Computed values

* LiZn4AuSi4F30 [P1]: r2SCAN+rVV10 E$_{form}$ -2.84 eV/atom
* Li3Cu(SO4)2·2H2O [P1]: derived from HSE06, and from the study of self-trapping (r2SCAN, with the carrier's self-interaction removed) calculated band-gap energy reduced by the depth of the small hole polaron level 1.57 eV
* GaAl$_{3}$N$_{4}$ (gallium aluminum nitride) [Pmn2$_{1}$]: r2SCAN density 4.03 g cm⁻³, E$_{compound}$ − E$_{competing}$ phases 2 meV atom⁻¹, cohesive energy (E$_{coh}$) 5.48 eV/atom
* Lu15Co16Ni17 [F-43m]: r2SCAN largest atomic magnetic moment 1.75 Bohr magnetons, magnetic polarization J 0.38 T, Fermi-level spin polarization magnitude 32 %, energy advantage of parallel spin alignment over the best alternative arrangement 90 meV per magnetic atom
* intermetallic Sc$_{9}$Al [P$\bar{6}$m2]: r2SCAN density 2.96 g cm⁻³, E$_{compound}$ − E$_{competing}$ phases 89 meV atom⁻¹, cohesive energy (E$_{coh}$) 4.01 eV/atom, DOS at the Fermi level 0.83 per eV per atom
* CuGa$_{5}$Se$_{4}$ (copper gallium selenide) [I$\bar{4}$]: r2SCAN+rVV10 magnetic moment per atom 0.00 Bohr magnetons per atom
* B20 cobalt monosilicide, H$_{\mathrm{i}}$: r2SCAN E$_{b}$ of one added H atom -1.09 eV, change in cell volume induced by one extra hydrogen atom 2.7 Å^3, Δμ$_{tot}$ of the cell upon incorporation of a single H atom 0.00 Bohr magnetons
* La2Cu2Ti3O10 [Cmce]: HSE06 calculated direct band gap 2.00 eV, calculated band gap in the presence of spin-orbit coupling 2.00 eV, density 5.56 g cm⁻³, E$_{compound}$ − E$_{competing}$ phases 16 meV atom⁻¹
* calcium scandium silicate [Ia$\bar{3}$d]: an estimate of Ce³⁺'s light (PBEsol ΔSCF and a learned potential's force constants) estimated Stokes shift for trivalent cerium 0.26 eV, est. emission FWHM per band (Ce³⁺ doublet, 300 K) 219 meV
* V3Ni9Cu4 [P21/m]: r2SCAN bulk modulus B 217 GPa
* KBaZrNbO6 [F-43m]: r2SCAN magnetic moment per atom 0.00 Bohr magnetons per atom
* intermetallic LuPdSn [F$\bar{4}$3m]: r2SCAN volume per atom 23.1 Å3/atom
* Ni$_{23}$OsSi$_{8}$ (nickel osmium silicide) [P4/mmm]: r2SCAN (remark: the magnetic order is undecided) magnetic moment per atom 0.10 Bohr magnetons per atom
* Ca$_{2}$Mg$_{2}$RuO$_{2}$ (calcium magnesium ruthenium oxide) [I4/mmm]: r2SCAN+rVV10 rigidity modulus 62 GPa, Young modulus 154 GPa
* LiWO$_{2}$ (lithium tungsten oxide) [P$\bar{1}$]: r2SCAN magnetic moment per atom 0.00 Bohr magnetons per atom
* tantalum digermanide [P6$_{2}$22]: PBEsol magnetic moment per atom 0.00 Bohr magnetons per atom
* Bi11 Cu12 Gd1 S36 Sr12 [Pm], (11$\bar{1}$) surface: r2SCAN (remark: perhaps lowered by a distortion) surface energy per unit area 0.47 J/m^2
* Cu1 In1 P4 Si2 [I$\bar{4}$]: r2SCAN bulk modulus B 95 GPa
* CuTcO$_{4}$ (copper technetium oxide) [P3$_{1}$21]: r2SCAN volume per atom 16.4 Å3/atom
* TiVO$_{4}$ (titanium vanadium oxide) [C2/m]: r2SCAN+U volume per atom 11.7 Å3/atom
* Cs1 Cu1 Hg1 S4 Si1 [I2$_{1}$2$_{1}$2$_{1}$]: HSEsol volume per atom 28.5 Å3/atom
* HgZn$_{3}$Be$_{8}$Se$_{12}$ (mercury zinc beryllium selenide) [Cm]: r2SCANh E$_{form}$ -0.85 eV/atom
* TlIn$_{7}$P$_{8}$ (thallium indium phosphide) [F$\bar{4}$3m]: r2SCAN+rVV10 hydrogenic donor ionization energy E$_{D}$ 4.5 meV, hydrogenic donor radius 117.9 angstrom, static permittivity ε$_{s}$ in the screened Coulomb potential of a point charge 13.7
* intermetallic Ta$_{10}$NbPd [P4/mmm]: PBEsol E$_{form}$ -0.07 eV/atom
* Cs$_{2}$KLaH$_{6}$ (cesium potassium lanthanum hydride) [Fm$\bar{3}$m]: HSE06 calculated direct band gap 3.34 eV, density 2.99 g cm⁻³, E$_{compound}$ − E$_{competing}$ phases 120 meV atom⁻¹
* Hf$_{2}$ZrO (hafnium zirconium oxide) [Cc], (010) surface: r2SCAN WF 3.68 eV
* intermetallic TaPtAl [F$\bar{4}$3m], neutral v$_{\mathrm{Pt}}$, Pt-rich: r2SCAN E$_{form}$ 5.65 eV
* Ge1 Hf1 Li1 Na1 O5 [P2$_{1}$]: r2SCAN+rVV10 magnetic moment per atom 0.00 Bohr magnetons per atom
* Tl$_{2}$WO$_{6}$ (thallium tungsten oxide) [P321]: HSE06 calculated direct band gap 2.36 eV
* B1 F5 Ni1 [Pnma]: r2SCAN+U+rVV10 volume per atom 11.3 Å3/atom
* Ga1 Ge2 Te1 [P$\bar{3}$m1]: r2SCAN+rVV10 magnetic moment per atom 0.00 Bohr magnetons per atom
* Li$_{2}$Sr$_{2}$Sn$_{2}$Te$_{5}$ (lithium strontium tin telluride) [P$\bar{3}$m1]: G0W0 with spin-orbit coupling calculated E$_{gap}$ 1.23 eV